Formula & Space group & Case & Method & Remark & Result & experiment \\
\hline
hexagonal TaHfCSb & P6$_{3}$mc, no. 186 & - & PBEsol & - & incompressibility 176 GPa & - \\
tetragonal AlWNb & I4mm, no. 107 & at the lattice parameters of VWAl & HSE06 & - & D(E) averaged from about 0.2 eV below to about 0.2 eV above E$_{F}$ 0.313 states/eV per atom; average Fermi velocity 5.024 10⁵ m/s & - \\
tetragonal Zn$_{3}$BeTe$_{4}$ & P$\bar{4}$m2, no. 115 & +2.4% (100) biaxial strain & r2SCAN & - & c-axis length 12.34 Å; mass per unit volume 5.311 g cm⁻³; average nearest-neighbour interatomic distance 2.604 Å; minimum first-shell distance around Te 2.510 Å; distance from Te to its farthest first-shell neighbor 2.681 Å; strain perpendicular to the (100) plane -1.370 % & - \\
rhombohedral AuNa$_{3}$Te$_{2}$ & R$\bar{3}$c, no. 167 & - & r2SCAN & - & ε(0) 9.0 & - \\
hexagonal AlSb & P6$_{3}$/mmc, no. 194 & - & r2SCAN & - & ΔE$_{f}$ 0.01 eV per atom & AlSb (zincblende, F-43m): formation enthalpy -50.2 kJ/mol (300 K) \\
monoclinic CuMnSr$_{4}$O$_{6}$ & C2/m, no. 12 & - & r²SCAN+rVV10 & - & maximum site-projected spin moment 2.868 μ_B & - \\
hexagonal AuScGe & P6$_{3}$mc, no. 186 & +1% [11$\bar{2}$0] uniaxial strain & HSE06 & - & D(E) averaged from about 0.2 eV below to about 0.2 eV above E$_{F}$ 0.206 states/eV per atom; strain energy per atom 0.785 meV per atom; axial stress under uniaxial loading (tensile positive) 1.382 GPa & - \\
CsCdSbCl6 & P312 & - & r2SCAN & - & lowest optical phonon frequency at Γ (imaginary shown as negative) 25.48 cm-1; mean high-frequency relative permittivity 2.883; isotropically averaged refractive index n(λ → ∞) 1.698; refractive index difference n$_{e}$ − n$_{o}$ -0.154 & - \\
orthorhombic Al$_{4}$Sb$_{3}$Se & Pmm2, no. 25 & - & r²SCAN+SOC & - & D(E) averaged from about 0.2 eV below to about 0.2 eV above E$_{F}$ 0.244 states/eV per atom & - \\
orthorhombic In$_{2}$PdLaSi & Imm2, no. 44 & - & vdW-DF3-opt2 & - & mean atomic volume 22.0 Å³/atom & - \\
trigonal ordered Mg$_{0.5}$Zn$_{0.5}$S & P3m1, no. 156 & -1.2% (0001) biaxial strain & PET-OMat-S+D3(BJ) (machine-learned potential) & - & mean atomic volume 20.6 Å³/atom & - \\
monoclinic Ga$_{2}$Au$_{2}$Se$_{3}$S & Cm, no. 8 & - & rVV10 & - & calculated energy gap 0.90 eV & - \\
orthorhombic AuLaO$_{3}$ & Ama2, no. 40 & - & HSE06 & - & mean atomic volume 15.1 Å³/atom & AuLaO3 (Pbcm): volume 15.02 Å³/atom (diffraction) \\
orthorhombic ordered MgS$_{0.2}$Se$_{0.8}$ & Immm, no. 71 & +2.4% [010] uniaxial strain & PBEsol & - & strain energy per atom 3.677 meV per atom; axial stress under uniaxial loading (tensile positive) 2.443 GPa & - \\
tetragonal ZnIn$_{2}$Hf & I$\bar{4}$m2, no. 119 & - & OFR2 & - & ΔE$_{f}$ -0.07 eV per atom & - \\
tetragonal Bi$_{2}$OS$_{2}$ & P4/nmm, no. 129 & +3% (001) biaxial strain & DSH+SOC & - & calculated lowest direct bandgap 0.730 eV & unstrained Bi2OS2 (tetragonal layered, CeOBiS2 type, P4/nmm): band gap 0.99 eV (powder, diffuse reflectance) \\
BaCaGa4O8 & Imm2 & at 5 GPa & PBEsol & - & ε(0) 11.0 & - \\
monoclinic FeMnAs$_{4}$ & P2/m, no. 10 & - & rVV10 & - & D(E) averaged from about 0.4 eV below to about 0.4 eV above E$_{F}$ 0.443 states/eV per atom; spin polarization near the Fermi level -52.41 %; maximum site-projected spin moment 1.090 μ_B & - \\
orthorhombic TiHf$_{3}$CN$_{3}$ & Amm2, no. 38 & - & HISS+SOC & - & calculated energy gap 0.00 eV & - \\
SrTiNiAs2 & I-4m2 & - & HSE06 & - & lowest optical phonon frequency at Γ (imaginary shown as negative) 86.01 cm-1 & - \\
GaV$_{2}$C MAX phase & - & +3.6% [11$\bar{2}$0] uniaxial strain & HSE06 & without LO-TO splitting & ω$_{max}$(Γ) 721 cm-1 & - \\
tetragonal CdSe & P4$_{2}$/mnm, no. 136 & shear strain of +1.2% between the [110] and [001] directions & r2SCAN & - & lowest optical phonon frequency at Γ (imaginary shown as negative) 11.38 cm-1 & - \\
monoclinic Al$_{2}$Cu$_{2}$SeS$_{3}$ & C2, no. 5 & +1% [010] uniaxial strain & HSE06 & - & calculated lowest direct bandgap 2.836 eV; strain energy per atom 0.364 meV per atom; axial stress under uniaxial loading (tensile positive) 0.601 GPa & - \\
tetragonal BeCdSe$_{2}$ & I$\bar{4}$2d, no. 122 & - & PET-OMAD-S (machine-learned potential) & - & arithmetic mean of the Voigt and Reuss shear moduli 28.01 GPa; Young's modulus (Voigt–Reuss–Hill average) 73.05 GPa; elastic modulus C$_{11}$ 92.55 GPa; elastic modulus C$_{12}$ 51.29 GPa; elastic modulus C$_{13}$ 49.70 GPa; elastic modulus C$_{33}$ 75.90 GPa & - \\
AgZn2Ga & R3m & - & HSE06 & - & incompressibility 72 GPa & - \\
orthorhombic ordered ScGa$_{0.5}$Al$_{1.5}$ & Pmm2, no. 25 & - & HSE06 & - & D(E) averaged from about 0.2 eV below to about 0.2 eV above E$_{F}$ 0.307 states/eV per atom & - \\
monoclinic AlAuS$_{2}$ & C2/c, no. 15 & -0.75% (001) biaxial strain & PBEsol+D3 & - & strain energy per atom 0.917 meV per atom; direction-averaged in-plane stress σ$_{ip}$ (positive for tension) -1.003 GPa & - \\
orthorhombic CuSi$_{2}$P$_{3}$ & Imm2, no. 44 & -3% (100) biaxial strain & PBEsol & - & strain energy per atom 21.33 meV per atom; direction-averaged in-plane stress σ$_{ip}$ (positive for tension) -6.404 GPa & - \\
Mg4SnGe3N8 & P1 & - & PBEsol & - & mean atomic volume 12.3 Å³/atom & - \\
rhombohedral Zn$_{2}$IrSr & R3m, no. 160 & -4.5% (0001) biaxial strain & PBEsol & - & lowest optical phonon frequency at Γ (imaginary shown as negative) 28.65 cm-1 & - \\
monoclinic ordered CdAs$_{1.25}$P$_{0.75}$ & P2, no. 3 & - & r2SCAN & - & conduction-band effective mass 0.25 m0 & - \\
tetragonal InCu$_{2}$Mg$_{3}$ & P4/mmm, no. 123 & +1.5% (001) biaxial strain & r2SCAN & - & mass per unit volume 4.927 g cm⁻³; average nearest-neighbour interatomic distance 2.778 Å; minimum first-shell distance around In 3.145 Å & - \\